First-principles data

Calculations on AlBAs2 (space group P-6m2, No. 187) with PBE+D3(BJ) yield a density of 3.714 g/cc, a mean nearest-neighbour (NN) spacing of 2.196 Å, an a-axis length of 3.803 Å and an avg. NN distance at the As site (3 neighbors) of 2.196 Å.

With GW (G₀W₀@PBE), we obtain for BaPbSn2O6 (space group Amm2, No. 38) (+1% biaxial strain in the (001) plane) a calculated direct gap Eg,dir of 2.877 eV.

Calculations on FePtPdNi (space group Pmmm, No. 47) (+2% biaxial strain in the (001) plane) with EAM (force field) yield a strain energy per atom of 4.852 meV atom⁻¹ and an average in-plane normal stress (+ tensile, − compressive) of 2.857 GPa.

With GGA-PBE, we obtain for Pt6STe5 (space group Cm, No. 8) (+1.8% shear strain between [100] and [010]) a near-Fermi-level density of states (DOS, window half-width ≈ 0.4 eV) of 0.468 states/eV per atom.

Calculations on a freestanding sheet of Ge4Te3S (+2.4% biaxial strain in its plane) with PBE+rVV10L yield a calculated bandgap of 1.02 eV.

Calculations on InGa3O6 (space group R3, No. 146) (-0.75% uniaxial strain along [0001]) with GGA-PBEsol yield an a-axis length of 5.140 Å, a unit-cell edge length c of 13.58 Å, a density of 6.735 g/cc, a mean nearest-neighbour (NN) spacing of 1.955 Å, a distance from indium to the closest atom in its first coordination shell of 2.080 Å and a maximum first-shell bond length around indium of 2.260 Å.

With RPBE, we obtain for hafnium nitride (HfN) (space group F-43m, No. 216) a mean atomic volume of 15.1 A^3/atom. As measured, HfN (Fm-3m) has a volume of 11.53 Å³/atom (diffraction).

Calculations on FeCo2MnNi4 (space group P-4m2, No. 115) with LDA (VWN) yield a magnetic moment of 1.27 Bohr magnetons per atom.

Calculations on Au3CuNi2Sn2 (space group Amm2, No. 38) (-1.2% uniaxial strain along [100]) with GGA-PBEsol yield an a-axis length of 4.044 Å, a b of 5.680 Å, a unit-cell edge length c of 11.34 Å, a density of 12.87 g/cc, a mean nearest-neighbour (NN) spacing of 2.587 Å and a distance from tin to the closest atom in its first coordination shell of 2.591 Å.

Calculations on Cd3BeSe3Te (space group P3m1, No. 156) with PET-OMAD-S (machine-learned potential) yield a formation energy per atom of -0.51 eV atom⁻¹.

With CHGNet 0.3.0 (machine-learned potential), we obtain for LaLuSc2O6 (space group P-3m1, No. 164) a mean atomic volume of 14.4 A^3/atom.

With GGA-PBEsol, we obtain for hcp Cd (space group P63/mmc) (-1.5% biaxial strain in the (0001) plane) an a-axis length of 2.882 Å, a mean nearest-neighbour (NN) spacing of 2.882 Å and a distance from cadmium to the closest atom in its first coordination shell of 2.882 Å. In the lab, unstrained Cd (hcp, P63/mmc) shows a = 2.97 Å.

Calculations on W2SSe3 (space group P3m1, No. 156) (+1.5% biaxial strain in the (0001) plane, other dimensions held) with PBE+D3(BJ) yield a strain energy per atom of 6.460 meV atom⁻¹ and an average in-plane normal stress (+ tensile, − compressive) of 3.583 GPa.

With r²SCAN, we obtain for TaNbMo4P6 (space group Cm) a formation energy per atom of -0.81 eV atom⁻¹.

With GGA-PBEsol, we obtain for cadmium metastannate (CdSnO3) (space group R32, No. 155) (+0.75% uniaxial strain along [1-100]) a ⟨ε⊥⟩ of -0.288 %.

Calculations on RuNiCo2 (space group P4/mmm, No. 123) with PET-OMat-S (machine-learned potential) yield a bulk modulus of 174 GPa.

Calculations on Cu6AlSn (space group Pmm2) with GGA-PBEsol yield a formation energy per atom of -0.10 eV atom⁻¹.

Calculations on Ga2AlN3 (space group P-3m1) (at 3 GPa) with GGA-PBE (remark: without LO-TO splitting) yield a top zone-centre optical mode of 685 cm-1.

Calculations on Ta2NbAl9 (space group C2/m, No. 12) with SCAN (remark: doubtful: it includes the strain energy of another functional's geometry) yield a formation energy per atom of -0.39 eV atom⁻¹.

With PET-OMAD-S (machine-learned potential), we obtain for CsCl-type RuSi (space group Pm-3m) a formation energy per atom of -0.72 eV atom⁻¹. When RuSi (phase not stated) is measured, the formation enthalpy is -67 kJ/mol (298 K).

Calculations on Cs2HgSe (space group P4/mmm) (P4/mmm order with 67% unlike pairs) with MACE-MPA-0 (machine-learned potential) yield a mean atomic volume of 41.8 A^3/atom.

Calculations on FeSbS4 (space group P-6m2) with PBE+D3(BJ) yield a density of 4.485 g/cc, a mean nearest-neighbour (NN) spacing of 2.473 Å, an a-axis length of 3.398 Å, a unit-cell edge length c of 11.32 Å and an avg. NN distance at the Sb site (6 neighbors) of 2.631 Å.

With GGA-PBE, we obtain for WTiCN (space group P-3m1, No. 164) (-0.75% biaxial strain in the (0001) plane) (remark: doubtful: it includes the strain energy of another functional's geometry) a strain energy per atom of 6.920 meV atom⁻¹.

Calculations on KLaTi2O6 (space group Amm2, No. 38) with PBE+U yield an electron band mass of 1.06 mₑ.

Calculations on Cu2InAlO4 (space group P-6m2, No. 187) (at 4 GPa) with GGA-PBEsol yield a mean atomic volume of 11.4 A^3/atom.

With GGA-PBE, we obtain for half-Heusler HfNiSi a mean atomic volume of 16.1 A^3/atom.

Calculations on a freestanding sheet of Sn2S3Se with HSE06@PBE (remark: doubtful) yield an ionisation energy of 6.68 eV.

Calculations on Ga4TeSe3 (space group P3m1, No. 156) with GW (G₀W₀@PBEsol) yield a calculated bandgap of 1.14 eV.

With PBE+D3(BJ), we obtain for CaSn2ZnO4 (space group P4mm, No. 99) a formation energy per atom of -1.67 eV atom⁻¹.

With GGA-PBE, we obtain for zinc-blende gallium antimonide (space group F-43m, No. 216) a Hill-averaged shear modulus GH of 28.54 GPa, a Hill-averaged Young's modulus of 70.88 GPa, an elastic modulus C11 of 72.85 GPa, an elastic modulus C12 of 32.17 GPa, an elastic modulus C44 of 35.81 GPa and a Poisson's ratio (Voigt–Reuss–Hill average) of 0.242. Experiment gives it a shear modulus of 34.2 GPa (isotropic average of measured elastic constants), a Young's modulus of 76 GPa (cubic, 298 K), a C11 of 88.3 GPa (300 K), a C12 of 40.3 GPa (cubic), a C44 of 43.16 GPa (single crystal, 298 K) and a Poisson's ratio of 0.31 (zincblende).

Calculations on GeVCO5 (space group P31, No. 144) with r²SCAN yield a maximum spin magnetic moment on a single atom of 2.650 μ_B.

With mBJ, we obtain for Ba2HgB2O6 (space group R-3m) (at 7.5 GPa) an electron band mass of 0.50 mₑ.